DFT results

* WTeSe [P-6m2, hexagonal]: r2SCAN+rVV10 Pugh's ratio B/G 1.30, longitudinal sound velocity 3.16 km s⁻¹, speed of sound (transverse waves) 1.95 km s⁻¹, Debye velocity 2.15 km s⁻¹, Debye temperature θD 225 K, κph,min 0.49 W/m-K
* Pd8Au3 [C2/m]: r2SCAN (remark: metallic, and in good metals electrons carry most of the heat) Pugh's ratio B/G 4.05, longitudinal sound velocity 4.08 km s⁻¹, speed of sound (transverse waves) 1.76 km s⁻¹, Debye velocity 1.99 km s⁻¹, Debye temperature θD 237 K, κph,min 0.68 W/m-K
* Y2AgAuO4 [P-6m2, hexagonal]: r2SCAN Pugh's ratio B/G 4.09, longitudinal sound velocity 4.81 km s⁻¹, speed of sound (transverse waves) 2.07 km s⁻¹, Debye velocity 2.33 km s⁻¹, Debye temperature θD 273 K, κph,min 0.77 W/m-K
* NbNi4Cu [F-43m, cubic]: r2SCAN (remark: metallic, and in good metals electrons carry most of the heat) Pugh's ratio B/G 2.14, longitudinal sound velocity 6.28 km s⁻¹, speed of sound (transverse waves) 3.37 km s⁻¹, Debye velocity 3.76 km s⁻¹, Debye temperature θD 492 K, κph,min 1.4 W/m-K
* TiFeGa5 [P4/mmm, tetragonal]: r2SCAN (remark: metallic, and in good metals electrons carry most of the heat) Pugh's ratio B/G 1.94, longitudinal sound velocity 5.09 km s⁻¹, speed of sound (transverse waves) 2.81 km s⁻¹, Debye velocity 3.13 km s⁻¹, Debye temperature θD 376 K, κph,min 0.97 W/m-K
* CaFe2Si2 [I4/mmm, tetragonal]: r2SCAN (remark: metallic, and in good metals electrons carry most of the heat) Pugh's ratio B/G 1.39, longitudinal sound velocity 6.47 km s⁻¹, speed of sound (transverse waves) 3.92 km s⁻¹, Debye velocity 4.33 km s⁻¹, Debye temperature θD 514 K, κph,min 1.3 W/m-K
* La4Sn5Si2 [P2/m, monoclinic]: r2SCAN (remark: metallic, and in good metals electrons carry most of the heat) Pugh's ratio B/G 1.82, longitudinal sound velocity 4.07 km s⁻¹, speed of sound (transverse waves) 2.29 km s⁻¹, Debye velocity 2.55 km s⁻¹, Debye temperature θD 250 K, κph,min 0.52 W/m-K
* WNi2Ir [I-4m2]: r2SCAN (remark: metallic, and in good metals electrons carry most of the heat) Pugh's ratio B/G 2.50, longitudinal sound velocity 5.40 km s⁻¹, speed of sound (transverse waves) 2.76 km s⁻¹, Debye velocity 3.09 km s⁻¹, Debye temperature θD 394 K, κph,min 1.1 W/m-K
* γII-lithium iron silicate: r2SCAN+U Pugh's ratio B/G 1.92, longitudinal sound velocity 6.83 km s⁻¹, speed of sound (transverse waves) 3.79 km s⁻¹, Debye velocity 4.22 km s⁻¹, Debye temperature θD 575 K, κph,min 1.7 W/m-K
* V3Ni5 [Cmmm, orthorhombic]: r2SCAN (remark: metallic, and in good metals electrons carry most of the heat) Pugh's ratio B/G 2.33, longitudinal sound velocity 6.33 km s⁻¹, speed of sound (transverse waves) 3.31 km s⁻¹, Debye velocity 3.70 km s⁻¹, Debye temperature θD 491 K, κph,min 1.4 W/m-K
* PtSi3P2 [P1, triclinic]: r2SCAN Pugh's ratio B/G 1.47, longitudinal sound velocity 6.81 km s⁻¹, speed of sound (transverse waves) 4.07 km s⁻¹, Debye velocity 4.51 km s⁻¹, Debye temperature θD 520 K, κph,min 1.3 W/m-K
* calcium pyrovanadate (Ca2V2O7) [P-1, triclinic]: r2SCAN Pugh's ratio B/G 1.81, longitudinal sound velocity 6.24 km s⁻¹, speed of sound (transverse waves) 3.52 km s⁻¹, Debye velocity 3.91 km s⁻¹, Debye temperature θD 493 K, κph,min 1.3 W/m-K
* strontium-intercalated graphite (SrC6): r2SCAN (remark: metallic, and in good metals electrons carry most of the heat) Pugh's ratio B/G 1.50, longitudinal sound velocity 9.10 km s⁻¹, speed of sound (transverse waves) 5.40 km s⁻¹, Debye velocity 5.99 km s⁻¹, Debye temperature θD 793 K, κph,min 2.2 W/m-K; vs measured: Debye temperature = 414 K (calorimetric, T^3 term of normal-state low-temperature heat capacity)
* Sc4CN [P2/m]: r2SCAN (remark: metallic, and in good metals electrons carry most of the heat) Pugh's ratio B/G 2.06, longitudinal sound velocity 6.79 km s⁻¹, speed of sound (transverse waves) 3.69 km s⁻¹, Debye velocity 4.11 km s⁻¹, Debye temperature θD 477 K, κph,min 1.2 W/m-K
* Mn2TiS4 [Cm, monoclinic]: r2SCAN Pugh's ratio B/G 1.84, longitudinal sound velocity 5.25 km s⁻¹, speed of sound (transverse waves) 2.95 km s⁻¹, Debye velocity 3.28 km s⁻¹, Debye temperature θD 371 K, κph,min 0.89 W/m-K
* MnPt6In [P4/mmm, tetragonal]: r2SCAN (remark: metallic, and in good metals electrons carry most of the heat) Pugh's ratio B/G 3.13, longitudinal sound velocity 4.21 km s⁻¹, speed of sound (transverse waves) 1.99 km s⁻¹, Debye velocity 2.24 km s⁻¹, Debye temperature θD 267 K, κph,min 0.73 W/m-K